Measurements on ZnS (zincblende, F-43m) find an electron affinity of 3.9 eV. Calculations on a (11-20) slab of wurtzite zinc sulfide (7.7 Å slab) with WC yield a conduction band minimum below the vacuum level of 3.71 eV.
When bulk PbFCl (P4/nmm) is measured, the band gap is 5.2 eV (single crystal, reflection spectroscopy). Calculations on a (100) slab of matlockite (PbFCl) (6.1 Å slab) with GLLB-SC yield a calculated lowest direct bandgap of 6.150 eV.
Calculations on Hf4CN3 (I4/mmm) with revTPSS (remark: doubtful: it includes the strain energy of another functional's geometry) yield a formation energy from the elements of -1.73 eV atom⁻¹.
With revPBE, we obtain for a neutral vacant Ga site (Va_Ga) (site 1 of 2) in ScGa2AlO6 (R3, rhombohedral) (40-atom supercell, elemental reference states) (remark: doubtful: it includes the strain energy of another functional's geometry) a formation enthalpy of 8.54 eV.
With DFT (LDA), we obtain for a 2D form of InS (indium monosulfide) (P-6m2, hexagonal) (1 ML) an ionisation energy of 6.56 eV.
With DFT-PBE, we obtain for substitutional Cl on the Br site (Cl_Br) in RbSn2AsBr2 (P-6m2, hexagonal) (1 out of 8) a substitutional energy of -0.27 eV.
With SevenNet-0 (machine-learned potential), we obtain for a neutral Ge-on-Si antisite defect (Ge_Si) (site 1 of 4) in SnGe7Si4 (P3m1, trigonal) (36-atom supercell, elemental reference states) a formation enthalpy of 0.00 eV.
With PBE+D3, we obtain for MgZnO2 (P3m1) (remark: doubtful: it includes the strain energy of another functional's geometry) a formation energy from the elements of -2.12 eV atom⁻¹.
Calculations on a sheet of InGaSSe (R3m) (3 layers) with MS2 yield a conduction band minimum below the vacuum level of 4.58 eV.
Calculations on a (311)-oriented film of Au (gold) (about 9 Å thick, with platinum in place of the outermost gold) with DFT (LDA) yield a calculated band gap of 0.00 eV.
Calculations on MoWCSi (P31m, trigonal) with DFT-PBE (remark: doubtful: it includes the strain energy of another functional's geometry) yield a formation energy from the elements of -0.06 eV atom⁻¹.
With DFT-PBEsol, we obtain for a neutral vacant Se site (Va_Se) (site 1 of 2) in ordered PbSe0.75Te0.25 (R-3m, rhombohedral) (supercell of 32 atoms) an average outward relaxation of the first-neighbor shell around the defect of -0.071 Å and a max. displacement of host atoms of 0.140 Å.
Calculations on a (010)-oriented film of NiCu2 (about 7 Å thick, with silver in place of the outermost copper) with DFT-PBEsol yield an electron work function of 4.83 eV.
In the lab, the (111) surface of Ag (Fm-3m) shows a work function of 4.5 eV (single crystal, (111) face, 298 K, UPS secondary electron cutoff). With r²SCAN+rVV10, we obtain for a (111) slab of Ag (silver) (Fm-3m, cubic) (4.8 Å slab) an electron work function of 4.45 eV.
With PW91, we obtain for a (100) slab of orthorhombic strontium zirconate (Pnma, orthorhombic) (8.7 Å slab) (remark: doubtful: it includes the strain energy of another functional's geometry) a surface formation energy of 1.23 J/m2.
Calculations on a 2D form of ordered W0.5Mo0.5S0.5Te1.5 (Cm, monoclinic) (N = 3 layers) with PET-OMat-S+D3(BJ) (machine-learned potential) yield an energy of cleavage of 0.59 J/m2.